orthorhombic MgLiVO₄ in Cmcm, No. 63, at 5 GPa | optB88-vdW | theoretical E_gap: 3.52 eV; vs experimental value: MgLiVO4 (Cmcm) at ambient pressure: band gap = 3.43 eV (powder, UV-Vis diffuse reflectance)
tetragonal Ag₄CuSi in P4/mmm, No. 123 | HSE06 hybrid DFT | theoretical E_gap: 0.00 eV
monoclinic MgCd₃SeSTe₂ in Pm, No. 6 | r²SCAN+D4 | theoretical E_gap: 1.25 eV
anosovite-type tantalum(V) nitride, +0.75% (010) biaxial strain | HSE06 hybrid DFT | theoretical E_gap: 2.13 eV
tetragonal SnS₂ (tin disulfide) in I4̄2d, No. 122 | HSE06 hybrid DFT | theoretical E_gap: 3.02 eV; vs experimental value: SnS2 (P-3m1): band gap = 2.31 eV
tetragonal SrNbIr₂Al in I4̄m2, No. 119 | DFT (PBEsol) | theoretical E_gap: 0.00 eV
orthorhombic SrF₂ (strontium fluoride) in Pnma, No. 62 | r²SCANh | theoretical E_gap: 9.14 eV
trigonal InAl₃Sb₂P₂ in P3m1, No. 156 | HSE06 hybrid DFT | theoretical E_gap: 0.82 eV
tetragonal MnIn in P4/mmm, No. 123 | TM | theoretical E_gap: 0.00 eV
orthorhombic La₂MnCoSi₆ in Amm2, No. 38, -1.5% (001) biaxial strain | DFT (PBEsol) | theoretical E_gap: 0.00 eV
RbO4Cl in I-42m, on the lattice of KO4Cl | HSE06 hybrid DFT | theoretical E_gap: 7.96 eV
rhombohedral InTi₂AlSb₄ in R3m, No. 160 | DFT (PBEsol) | theoretical E_gap: 0.00 eV